Task: estimate the PBE+D3(BJ) result for the (010) facet of monoclinic ordered In0.6Ga0.4As (Cm) (t_film = 4.2 Å).
Answer: calculated band gap Eg 1.53 eV

Q: What does GGA-PBE give for a 2D sheet of ordered GaTe0.25S0.75 (remark: doubtful)?
A: The electron affinity is 4.22 eV.

Task: estimate the r²SCAN result for orthorhombic YPb2TaO6 (Amm2).
Answer: calculated band gap Eg 3.23 eV

Q: What does GGA-PBEsol give for the (11-20) facet of rhombohedral ordered In0.8Al0.2P (R3m) (t_film = 8.2 Å)?
A: The E_surf is 0.69 J m-2.

In the lab, Co (cubic close-packed (fcc), nanocrystalline, Fm-3m) shows an ordered moment of 1.8 μB (film, 21.6 nm, for Co, 300 K, SQUID magnetometry).
Q: What does GGA-PBE give for cubic Co (Fm-3m)?
A: The N(E) within ~0.4 eV of EF is 1.115 states/eV per atom, the DOS spin polarization near EF is -70.01 % and the max. atomic spin moment ms is 1.678 Bohr magnetons.

Task: estimate the PET-OMat-S (machine-learned potential) result for YSc4N5 (C2/m).
Answer: incompressibility 182 GPa

Task: estimate the GGA-PBEsol result for a neutral Zr vacancy (site 1 of 2) in Zr3GeO8 (Cmmm) (24-atom cell).
Answer: calculated largest Eg near the Fermi energy 2.516 eV and calculated HOMO-LUMO gap 0.309 eV

Task: estimate the PW91 result for the (10-10) facet of rhombohedral ordered Hf0.5Zr0.5 (R-3m) (t_film = 6.3 Å).
Answer: work function φ 3.72 eV